- rhombohedral zirconium(IV) nitride (Zr3N4) (R-3m), (10-11) slab: GGA-PBEsol surface energy 1.32 J/m^2
- orthorhombic ordered CdSn0.6Ge0.4N2 (Pna21): HSE06 calculated band gap Eg 1.31 eV
- orthorhombic CsMn2Se3 (Cmcm): r2SCAN+rVV10 G-modulus 12 GPa, Young modulus 30 GPa
- garnet-type Na3Ga3Te2O12: HSE06 calculated band gap Eg 4.00 eV
- orthorhombic Y3ThCu8 (Pmm2): r²SCAN heat of formation -0.23 eV/atom
- rhombohedral CaPa2CO4 (R-3m): DD-RSH-CAM with spin-orbit coupling calculated band gap Eg 2.20 eV
- tetragonal Zn2OSe (I-42d), neutral V_{Zn}, Zn-rich: r²SCAN formation energy E_f 3.10 eV
- tetragonal Ca4Ir2HgGe (I4/mcm): r²SCAN mass per unit volume 7.07 g/cm^3, decomposition energy (negative if stable) 221 meV per atom, cohesive energy Ec 3.77 eV/atom, density of states at the Fermi level 0.88 per eV per atom
- ZrIn (P4/mmm): r²SCAN volume per atom 21.9 Å3/atom
- triclinic AgCuMgSiTe3Se (P1): r2SCAN+rVV10 heat of formation -0.38 eV/atom
- BeAl2Si34C36 (Cm): HSE06 calculated band gap Eg 2.49 eV
- monoclinic ordered CsSn0.25Ge0.25Si0.5 (C2/c): r2SCAN+rVV10 volume per atom 39.0 Å3/atom
- BeSi2CN2 (Cmc21): HSE06 heat of formation -0.92 eV/atom
- KTa14Si14N35 (P-6): r2SCAN+rVV10 mass per unit volume 7.40 g/cm^3, decomposition energy (negative if stable) 55 meV per atom, cohesive energy Ec 6.82 eV/atom, density of states at the Fermi level 0.19 per eV per atom
- VO (C2/m): r²SCAN volume per atom 10.3 Å3/atom [measured: VO (Fm-3m): volume 8.57 Å³/atom (diffraction)]
- orthorhombic copper indium diselenide (CuInSe2) (Pna21): r2SCAN+rVV10 net magnetic moment μ 0.00 μB/atom
- orthorhombic CoMn3MoN5 (Cmc21): r²SCAN volume per atom 9.6 Å3/atom
- orthorhombic Ni4AgBi5 (Cmcm): r2SCAN+rVV10 G-modulus 35 GPa, Young modulus 95 GPa
- Ag16PdTa14WO48 (R-3): r2SCANh volume per atom 12.0 Å3/atom
- monoclinic Ba24N7HF24 (Cm): r2SCANh calculated band gap Eg 0.67 eV
- SrRh3O6 (Cmcm): r²SCAN mass per unit volume 5.91 g/cm^3, decomposition energy (negative if stable) 10 meV per atom, cohesive energy Ec 4.93 eV/atom, density of states at the Fermi level 0.33 per eV per atom
- Sc2Fe3Si5 (P4/mnc): r²SCAN heat of formation -0.55 eV/atom
- orthorhombic MgCdPN3 (Pna21): HSE06 calculated smallest direct gap 3.67 eV, bandgap calculated with spin–orbit coupling (SOC) 3.00 eV
- cubic NaSrSb (F-43m): r2SCAN+rVV10 K0 27 GPa